Ca2VO4Cl (Pbcm): theory against experiment

Density: calculated: r²SCAN 3.09 g/cm³ | lab: 3.06 g/cm³ (spodiosite type, orthorhombic, directly measured density); 3.07 g/cm³ (spodiosite type, orthorhombic, X-ray)
Volume: calculated: r²SCAN 15.46 Å³/atom | lab: 15.56 Å³/atom (diffraction)